Computed values

| formula | space group | theory | result | observed |
|---|---|---|---|---|
| diantimony pentoxide | C2/c, no. 15 | r2SCANh | lattice constant a 12.648 Å; lattice constant b 4.782 Å; lattice constant c 5.428 Å; cell angle β 103.79 degrees | a = 12.65, b = 4.78, c = 5.42 Å (powder, X-ray diffraction, on the paper's own axes) |
| cubic barium fluoride | Fm3̄m, no. 225 | HSEsol | lattice constant a 6.127 Å | a = 6.19 Å |
| In2BP3O12 | P63/m | optB88-vdW | lattice constant a 8.208 Å; lattice constant c 7.828 Å | a = 8.17, c = 7.737 Å (293 K, diffraction) |
| titanium trisulfide | P2₁/m, no. 11 | vdW-DF3-opt2 | lattice constant a 4.958 Å; lattice constant b 3.388 Å; lattice constant c 8.747 Å; cell angle β 97.25 degrees | a = 4.973, b = 3.405, c = 8.815 Å (powder XRD at room temperature, on the paper's own axes) |